We ran PBE on CdSn2O3 (C2/m) and found that its cell volume per atom is 18.7 A^3/atom.
When TiPtSe2Te2 (P3m1) (+0.75% biaxial strain in the (0001) plane) is calculated with PBE+D3(BJ), the a-axis lattice constant is 3.809 angstrom, the unit-cell parameter c is 22.05 angstrom, the ρ_calc is 7.864 g cm⁻³, the avg. NN distance rNN is 2.619 angstrom, the min. Ti–1NN distance is 2.572 angstrom and the distance from titanium to the furthest atom in its first coordination sphere is 2.808 angstrom.
We ran MACE-MPA-0 (machine-learned potential) on CdHgTe2 (P-4m2) and found that its cell volume per atom is 36.9 A^3/atom.
We ran PBE on C15 HfZn2 (Fd-3m) (remark: without LO-TO splitting) and found that its highest phonon wavenumber at q = 0 (without LO–TO splitting) is 276 1/cm.
Experimentally, unstrained CrSi2 (C40, P6222) has a band gap of 0.35 eV (thermal gap, resistivity and Hall effect). We ran HSE06 on C40 chromium disilicide (+2.4% uniaxial strain along [0001]) and found that its calculated bandgap is 1.44 eV.
When Ge7SeTe6 (R3) (-1.2% biaxial strain in the (0001) plane) is calculated with PET-MAD-S 1.6 (machine-learned potential), the cell volume per atom is 27.3 A^3/atom.
When MnPdP2O7 (C2/c) is calculated with PBE+U, the cell volume per atom is 14.2 A^3/atom.
We ran vdW-DF on NaAgGeO3 (Pmm2) (remark: doubtful: it includes the strain energy of another functional's geometry) and found that its formation energy from the elements is -1.28 eV atom⁻¹.
When rhombohedral Ba2BiTaO6 (+1.6% biaxial strain in the (0001) plane, other dimensions held) is calculated with PBEsol, the avg. NN distance rNN is 2.187 angstrom, the min. Bi–1NN distance is 2.369 angstrom and the distance from bismuth to the furthest atom in its first coordination sphere is 2.369 angstrom.
When ordered In0.25Ga0.75Se (Cm) (+1.6% biaxial strain in the (100) plane) is calculated with r2SCAN+D3(BJ), the harmonic average of the effective mass of holes over crystal directions is 0.236 mₑ, the strain energy is 4.265 meV/atom and the direction-averaged in-plane stress σip (positive for tension) is 1.679 GPa.
When Cu2Fe2AsSb (P4mm) is calculated with PET-OMat-S (machine-learned potential) (remark: without LO-TO splitting), the highest phonon wavenumber at q = 0 (without LO–TO splitting) is 247 1/cm.
When ZrTiSn2S8 (C2/m) (-3.6% biaxial strain in the (001) plane, other dimensions held) is calculated with r²SCAN, the calculated bandgap is 0.42 eV.
As measured, KO3Cl (P21/m) has a band gap of 8.0 eV (reflection and photoemission yield spectra). When KO3Cl phase II (R3m) is calculated with LDA, the calculated lowest direct bandgap is 4.678 eV.
We ran PBEsol on ordered Ga0.5Al0.5N (P3m1) (-1.5% uniaxial strain along [1-100]) and found that its cell volume per atom is 10.8 A^3/atom.
When RuCoAg2 (Fm-3m) is calculated with r²SCAN, the DOS near EF (about ±0.2 eV) is 0.939 states/eV per atom, the Fermi velocity averaged over the Fermi surface is 3.156 10⁵ m/s, the spin polarization near the Fermi level is -71.74 % and the highest spin moment of any atom is 2.149 μ_B.
We ran PBEsol on VNbO4 (Cmmm) and found that its a-axis lattice constant is 6.568 angstrom, its cell parameter along the b axis is 6.661 angstrom, its unit-cell parameter c is 2.954 angstrom, its ρ_calc is 5.341 g cm⁻³, its avg. NN distance rNN is 1.971 angstrom and its min. Nb–1NN distance is 1.993 angstrom.